Simulation summary

Within B3LYP, ordered CsPbBr0.5Cl2.5 [No. 8] is found to have a calculated band gap of 4.5 eV.

Within OFR2, Ge2NiPtSi2 [No. 166] is found to have a calculated band gap of 0.0 eV.

When AlCuS2 (I-42d) is measured, the band gap is 3.35 eV. AlCuS2 [No. 194] was studied in GGA-PBEsol, where its calculated band gap equals 1.3 eV.

Ba3PtAu2Sb3 [R32] was studied in SCAN+rVV10, where its calculated band gap equals 0.0 eV.

When unstrained ZnSnO3 (R-3) is measured, the band gap is 3.7 eV (powder, optical absorption). ilmenite-type ZnSnO3 [R-3] (-1.5% biaxial strain in the (0001) plane) was studied in HSE, where its calculated band gap equals 3.5 eV.

BeHgS2Se2Zn2 [No. 3] was studied in HSE, where its calculated band gap equals 2.1 eV.

ordered RbAl0.25Ga0.75Si0.5Ge0.5 [No. 44] ([001] axis strained uniaxially by +0.8%) was studied in r2SCAN50 (remark: doubtful: the k-mesh, or the interpolation on it, may be too coarse), where its calculated band gap equals 2.3 eV.

Within r2SCAN0, NaSTl [No. 156] is found to have a calculated band gap of 3.2 eV.

Within r2SCAN+rVV10, L12 TiCo3 [Pm-3m] (-3.6% biaxial strain in the (111) plane) (remark: doubtful) is found to have a calculated band gap of 0.0 eV.

As5Ga4In2P [No. 25] (-3.6% [001] uniaxial strain, lateral dimensions fixed) was studied in GW (G0W0@r2SCAN), where its calculated band gap equals 1.3 eV.

Within MS2, Ag2CdSiSe3Te [Cm] (+3% biaxial strain in the (100) plane) is found to have a calculated band gap of 0.5 eV.

Within DFT-LDA, pyrite-type GeN2 [No. 205] (+1% isotropic strain within the (001) plane) is found to have a calculated band gap of 2.3 eV.